monoclinic BaAgI$_{2}$Br [#5] / DFT-r2SCAN (remark: without LO-TO splitting) / highest-frequency Γ mode without LO–TO splitting 138 cm⁻¹
In5N2As2Sb [R3m] / DFT-PBEsol (remark: without LO-TO splitting) / highest-frequency Γ mode without LO–TO splitting 503 cm⁻¹
rhombohedral lead(II) sulfide [#160] / DFT-r2SCAN (remark: without LO-TO splitting) / highest-frequency Γ mode without LO–TO splitting 229 cm⁻¹ [experimental value: PbS (Fm-3m): highest zone-centre phonon 65.04 cm⁻¹ (300 K, zone-centre TO phonon)]
tetragonal AuAg$_{3}$ [#139] / MACE-MPA-0 (machine-learned potential) / lowest zone-center optical phonon frequency (negative if imaginary) 83.54 cm⁻¹
AuO [P42/mmc] / DFT-PBEsol (remark: without LO-TO splitting) / highest-frequency Γ mode without LO–TO splitting 450 cm⁻¹
SnGe4C [P3m1] / PET-MAD-S 1.6 (machine-learned potential) / Voigt–Reuss–Hill shear modulus 33.71 GPa / E$_{Hill}$ 86.94 GPa / C$_{11}$ 102.7 GPa / C$_{12}$ 44.02 GPa / C$_{13}$ 45.36 GPa / C$_{33}$ 154.5 GPa
Zn5S4Te [R3m] / DFT-HSE06 / calculated energy band gap 1.15 eV
monoclinic BaSnS$_{2}$ [#6] / DFT-r2SCAN / calculated E$_{g}$ (direct) 1.069 eV [experimental value: BaSnS2 (monoclinic, P21/c): band gap 2.4 eV]
tetragonal KNaLiVS$_{4}$ [#82] / WC / calculated E$_{g}$ (direct) 1.275 eV
tetragonal PtAgCu$_{6}$ [#123] / DFT-PBEsol / lowest zone-center optical phonon frequency (negative if imaginary) 99.65 cm⁻¹ / phonon-limited in-plane resistivity ρ$_{ab}$ at 300 K 2.990 μΩ cm / ρ$_{ph}$(300 K) along c 3.029 μΩ cm / λ 0.099 / electron mean free path λ (300 K) 39.83 nm
cubic Mo$_{2}$RuCu [#225] / DFT-PBEsol / average volume per atom 14.1 A^3/atom
monoclinic Ta$_{9}$Sn$_{2}$Pb [#12], (100) in-plane biaxial strain of -3.6%, no out-of-plane cell relaxation / HSE03+SOC / average DOS within approximately ±0.4 eV of the Fermi level 0.592 states/eV per atom / strain energy 72.77 meV/atom / ⟨σ$_{∥}$⟩ (tension positive) -18.93 GPa